First-principles data

At the HSE06 level, Nd2ThO4Te (space group P4/mmm) shows a volume of 19 Å³/atom.

At the r2SCAN level, Mg2As2O7 (space group C2/c, no. 15) shows a volume of 12 Å³/atom. Experiment gives Mg2As2O7 (C2/m) a volume of 11.77 Å³/atom (diffraction).

At the HSE06 level, La3As5O12 (space group R3, no. 146) shows a volume of 17 Å³/atom.

At the PBEsol level, Nb4CN2 (space group I4/mmm, no. 139) shows a volume of 12 Å³/atom.

At the r2SCAN+U level, Y18MnMo5O36 (space group P1, no. 1) shows a volume of 14 Å³/atom.

At the r2SCAN+rVV10 level, CsAlI4 (space group Pnma, no. 62) shows a volume of 46 Å³/atom.

At the r2SCAN+rVV10 level, B14As3P11 (space group P-4m2) shows a volume of 12 Å³/atom.

At the HSE06 level, YBi2CuO4Br2 (space group I-4m2) shows a volume of 18 Å³/atom.

At the r2SCAN level, Mg5PdCd4Si10P20 (space group I-4) shows a volume of 21 Å³/atom.

According to HSE06, ZnAl2SiN4 (space group Pmn2_1, no. 31) has a volume of 10 Å³/atom.

At the HSE06+D3 level, Cs2NaLi4SbTe2 (space group P4/nmm, no. 129) shows a volume of 27 Å³/atom.

According to r2SCAN, SnSi23 (space group P3m1, no. 156) has a volume of 21 Å³/atom.

According to r2SCAN, NaTlSnO4 (space group Pnma) has a volume of 13 Å³/atom.

At the r2SCAN level, La6Nd4Ir23 (space group C2/m, no. 12) shows a volume of 19 Å³/atom.

At the r2SCAN level, CaNiGa (space group P4/nmm, no. 129) shows a volume of 20 Å³/atom.

According to r2SCAN, Na10TaGaP6 (space group P2_1/c, no. 14) has a volume of 22 Å³/atom.

At the r2SCAN level, Y2RuIr (space group P4/mmm, no. 123) shows a volume of 20 Å³/atom.

At the r2SCAN+rVV10 level, Cu19Sn20I (space group R-3m, no. 166) shows a volume of 19 Å³/atom.

According to r2SCAN, Ta6NbVP8 (space group Cmm2, no. 35) has a volume of 16 Å³/atom.

At the r2SCAN+rVV10 level, Sr2CuSi (space group R3m, no. 160) shows a volume of 31 Å³/atom.

At the r2SCAN level, Rh3Te8 (space group R-3, no. 148) shows a volume of 25 Å³/atom.

According to PBEsol, Sc2Zr10Ga4C7Br (space group R-3m, no. 166) has a volume of 16 Å³/atom.

According to r2SCAN, NbNiAg (space group P4/nmm) has a volume of 15 Å³/atom.

According to r2SCAN, Ag2ZnBr4 (space group Fd-3m, no. 227) has a volume of 27 Å³/atom.

At the r2SCAN level, LaI (space group P-6m2) shows a volume of 34 Å³/atom. Experiment gives LaI (P63/mmc) a volume of 32.46 Å³/atom (diffraction).

At the r2SCAN level, Li3Ba3Lu2BiO9 (space group C222_1, no. 20) shows a volume of 15 Å³/atom.

At the r2SCAN level, CsNaGeSi5As6 (space group P21/m) shows a volume of 28 Å³/atom.

According to r2SCAN, BeB4 (space group Pnma, no. 62) has a volume of 8 Å³/atom.

According to HSE06, Li2LaAlO4 (space group P3_121, no. 152) has a volume of 11 Å³/atom.

According to PBEsol, CrB-type ScSi has a volume of 18 Å³/atom.

According to r2SCAN, Ag5Ir3Te6 (space group Cmcm, no. 63) has a volume of 22 Å³/atom.

At the r2SCAN+rVV10 level, K2Bi(BO3)(CO3) (space group R-3m) shows a volume of 14 Å³/atom.